{"compound": "Hf3PtZn2", "space_group": "P-3m1", "method": "HSE06", "volume per atom [Å^3/atom]": 18}
{"compound": "zinc orthostannate (Zn2SnO4)", "space_group": "I-42m", "method": "MACE-MPA-0 (machine-learned potential)", "volume per atom [Å^3/atom]": 15}
{"compound": "Cd4Se3S", "space_group": "P-43m", "method": "Stillinger-Weber (force field)", "volume per atom [Å^3/atom]": 27}
{"compound": "D019 Co3W", "space_group": "P6_3/mmc", "experiment": "volume = 11.69 Å³/atom (diffraction)", "method": "BEEF-vdW", "volume per atom [Å^3/atom]": 12}
{"compound": "10H-silicon carbide", "space_group": "P3m1", "system": "(10-10)-plane biaxial strain: +1%", "experiment": "unstrained SiC (P3m1): volume = 10.34 Å³/atom (diffraction)", "method": "PBEsol", "volume per atom [Å^3/atom]": 11}
{"compound": "double perovskite strontium aluminum tantalate", "space_group": "Fm-3m", "method": "r²SCAN+D3(BJ)", "volume per atom [Å^3/atom]": 12}
{"compound": "PbNi2Ti", "space_group": "Fm-3m", "method": "HSE06", "volume per atom [Å^3/atom]": 14}
{"compound": "Sc2HfN2", "space_group": "Immm", "method": "HSE06", "volume per atom [Å^3/atom]": 14}
{"compound": "AlZnZr2", "space_group": "Pmmm", "method": "SevenNet-0 (machine-learned potential)", "volume per atom [Å^3/atom]": 19}
{"compound": "ZnSiN2", "space_group": "R3m", "system": "-0.5% biaxial strain in the (10-10) plane", "method": "PET-OMat-S+D3(BJ) (machine-learned potential)", "volume per atom [Å^3/atom]": 10}
{"compound": "Al3GaN3P", "space_group": "Cm", "method": "HSE12", "volume per atom [Å^3/atom]": 13}
{"compound": "ZnHf4C2S", "space_group": "P-6m2", "method": "PBEsol", "volume per atom [Å^3/atom]": 15}
{"compound": "Pd2Nb", "space_group": "Immm", "method": "PBEsol", "volume per atom [Å^3/atom]": 15}
{"compound": "Al2GaBN4", "space_group": "I-4", "method": "SOGGA", "volume per atom [Å^3/atom]": 9}
{"compound": "AuAgSr2AsPO8", "space_group": "Amm2", "method": "PBEsol", "volume per atom [Å^3/atom]": 14}
{"compound": "Sn2GeSe2S", "space_group": "Cm", "method": "PBEsol", "volume per atom [Å^3/atom]": 24}
{"compound": "HgPb2Se2Te", "space_group": "P-3m1", "method": "PBEsol", "volume per atom [Å^3/atom]": 28}
{"compound": "Zn4MgS4Se", "space_group": "R3m", "system": "(0001)-plane biaxial strain: +2%", "method": "PBEsol", "volume per atom [Å^3/atom]": 21}
{"compound": "NbYN2", "space_group": "R-3m", "method": "HSE06", "volume per atom [Å^3/atom]": 12}
{"compound": "In3SbTe2", "space_group": "I4/mmm", "method": "MACE-MPA-0 (machine-learned potential)", "volume per atom [Å^3/atom]": 30}
{"compound": "Al2CuPt2", "space_group": "P3m1", "method": "HSE06", "volume per atom [Å^3/atom]": 16}
{"compound": "AlNiCo2", "space_group": "P4/mmm", "system": "P = 3 GPa", "method": "r2SCAN", "volume per atom [Å^3/atom]": 11}
{"compound": "cubic zinc(II) selenide", "experiment": "volume = 22.76 Å³/atom (diffraction)", "method": "Stillinger-Weber (force field)", "volume per atom [Å^3/atom]": 23}
{"compound": "Al2In2P3As", "space_group": "P-4m2", "method": "GFN1-xTB (tight binding)", "volume per atom [Å^3/atom]": 24}
{"compound": "GaHf2O", "space_group": "Cm", "method": "HISS", "volume per atom [Å^3/atom]": 15}
{"compound": "BaCa3Ag2", "space_group": "P4mm", "method": "PET-OMAD-S (machine-learned potential)", "volume per atom [Å^3/atom]": 32}
{"compound": "CB4Cl6O", "space_group": "R3m", "system": "at 4.5 GPa", "experiment": "CB4Cl6O (R3m) at ambient pressure: volume = 22.69 Å³/atom (292 K, diffraction)", "method": "r²SCAN+D3(BJ)-ATM", "volume per atom [Å^3/atom]": 17}
{"compound": "Al4NPAs2", "space_group": "P-42m", "system": "(001)-plane biaxial strain: +1%", "method": "MS2", "volume per atom [Å^3/atom]": 19}
{"compound": "CrMoSi4C6", "space_group": "P3m1", "method": "OFR2", "volume per atom [Å^3/atom]": 11}
{"compound": "Cl", "space_group": "P21/c", "system": "at 3 GPa", "experiment": "Cl (Cmce) at ambient pressure: volume = 29.05 Å³/atom (diffraction)", "method": "BEEF-vdW", "remark": "doubtful: it relaxed to a cell whose proportions differ from the given one's by over 8%", "volume per atom [Å^3/atom]": 26}
{"compound": "Pt2Si", "space_group": "I4/mmm", "system": "+2% uniaxial strain along [001]", "experiment": "unstrained Pt2Si (I4/mmm): volume = 15.49 Å³/atom (diffraction)", "method": "rMS-RPBEl", "volume per atom [Å^3/atom]": 15}
{"compound": "Hg3Se2Te", "space_group": "Pmm2", "method": "PET-OMat-S (machine-learned potential)", "volume per atom [Å^3/atom]": 33}